DFT results

Q: What does PBE give for a sheet of SnS2 (remark: without LO-TO splitting)?
A: The highest optical phonon frequency at Γ is 345 cm⁻¹.

Q: What does PBEsol give for cubic intermetallic MoCo2 (space group Fd-3m, cubic) (remark: without LO-TO splitting)?
A: The highest optical phonon frequency at Γ is 416 cm⁻¹.

Task: estimate the PBE result for rhombohedral rubidium lanthanum sulfide RbLaS2 (space group R-3m, rhombohedral) (under biaxial strain of +2% in the (0001) plane) (remark: without LO-TO splitting).
Answer: highest optical phonon frequency at Γ 225 cm⁻¹

Q: What does MACE-MPA-0 (machine-learned potential) give for tetragonal TiSiO4 (space group I-4, tetragonal) (remark: without LO-TO splitting)?
A: The highest optical phonon frequency at Γ is 963 cm⁻¹.

Task: estimate the Tersoff (force field) result for orthorhombic ordered Ge0.375Si0.625 (space group Pmm2, orthorhombic) (under biaxial strain of +3% in the (001) plane) (remark: without LO-TO splitting).
Answer: highest optical phonon frequency at Γ 498 cm⁻¹

Task: estimate the MACE-MPA-0 (machine-learned potential) result for tetragonal copper lead titanium oxide Cu2PbTiO4 (space group I-4m2, tetragonal) (remark: without LO-TO splitting).
Answer: highest optical phonon frequency at Γ 485 cm⁻¹

Task: estimate the r2SCAN result for cubic intermetallic Pt3Hg (space group Pm-3m, cubic) (remark: without LO-TO splitting).
Answer: highest optical phonon frequency at Γ 169 cm⁻¹

Q: What does GFN1-xTB (tight binding) give for rhombohedral ordered In0.5Ga0.5N (space group R-3m, rhombohedral) (under 16 GPa) (remark: without LO-TO splitting)?
A: The highest optical phonon frequency at Γ is 418 cm⁻¹.

Task: estimate the PBE result for trigonal Ga2AlP2As (space group P3m1, trigonal) (remark: without LO-TO splitting).
Answer: highest optical phonon frequency at Γ 411 cm⁻¹

Q: What does EAM (force field) give for CsCl-type MgPd (space group Pm-3m, cubic) (uniaxial strain ∥ [001]: +3%, transverse dimensions constant) (remark: without LO-TO splitting)?
A: The highest optical phonon frequency at Γ is 269 cm⁻¹.

Task: estimate the PET-OMat-S (machine-learned potential) result for rhombohedral intermetallic FeCo2Au4 (space group R-3m, rhombohedral) (remark: without LO-TO splitting).
Answer: highest optical phonon frequency at Γ 215 cm⁻¹

Q: What does PBEsol give for HfMoN2 (space group P4/mmm) (remark: without LO-TO splitting)?
A: The highest optical phonon frequency at Γ is 494 cm⁻¹.

Task: estimate the Stillinger-Weber (force field) result for Hg5S4Se (space group R3m) (remark: without LO-TO splitting).
Answer: highest optical phonon frequency at Γ 346 cm⁻¹

Task: estimate the r2SCAN result for tetragonal rubidium nitride RbN2 (space group I4/mmm, tetragonal) (under biaxial strain of +0.75% in the (100) plane) (remark: without LO-TO splitting).
Answer: highest optical phonon frequency at Γ 1999 cm⁻¹

Q: What does PW91 give for tetragonal indium gold phosphide InAuP2 (space group P-4m2, tetragonal) (using the InGaP2 cell parameters) (remark: without LO-TO splitting)?
A: The highest optical phonon frequency at Γ is 299 cm⁻¹.

In the lab, unstrained InSb (zinc blende, F-43m) shows a highest zone-centre phonon of 180 cm⁻¹ (Raman spectroscopy).
Q: What does r2SCAN give for zinc-blende InSb (space group F-43m) (+3% biaxial strain in the (001) plane) (remark: doubtful: differences from other cells or methods may come from unequal k-meshes, smearings or other settings; without LO-TO splitting)?
A: The highest optical phonon frequency at Γ is 168 cm⁻¹.

Q: What does PET-MAD-S 1.6 (machine-learned potential) give for BAlAsSb (space group P3m1) (remark: without LO-TO splitting)?
A: The highest optical phonon frequency at Γ is 593 cm⁻¹.

Q: What does PBE give for NiAs-type TiAs (remark: without LO-TO splitting)?
A: The highest optical phonon frequency at Γ is 271 cm⁻¹.

Q: What does PET-OMat-S (machine-learned potential) give for monoclinic PtNi2IrGe2Si2 (space group Pm, monoclinic) (remark: without LO-TO splitting)?
A: The highest optical phonon frequency at Γ is 374 cm⁻¹.

Q: What does SevenNet-l3i5 (machine-learned potential) give for Pb3SnTi2O9 (space group P-3m1) (remark: without LO-TO splitting)?
A: The highest optical phonon frequency at Γ is 769 cm⁻¹.

Task: estimate the PET-OMat-S (machine-learned potential) result for orthorhombic vanadium platinum silicide VPt2Si3 (space group Pmc2_1, orthorhombic) (remark: without LO-TO splitting).
Answer: highest optical phonon frequency at Γ 401 cm⁻¹

Task: estimate the PBE result for trigonal Sn3SeTe2 (space group P-3m1, trigonal) (under biaxial strain of -2.25% in the (0001) plane) (remark: without LO-TO splitting).
Answer: highest optical phonon frequency at Γ 141 cm⁻¹

Task: estimate the SevenNet-l3i5 (machine-learned potential) result for hexagonal Hf2N2S (space group P6_3/mmc, hexagonal) (remark: without LO-TO splitting).
Answer: highest optical phonon frequency at Γ 634 cm⁻¹

Q: What does r2SCAN give for B2 AlNi (space group Pm-3m) (remark: without LO-TO splitting)?
A: The highest optical phonon frequency at Γ is 311 cm⁻¹.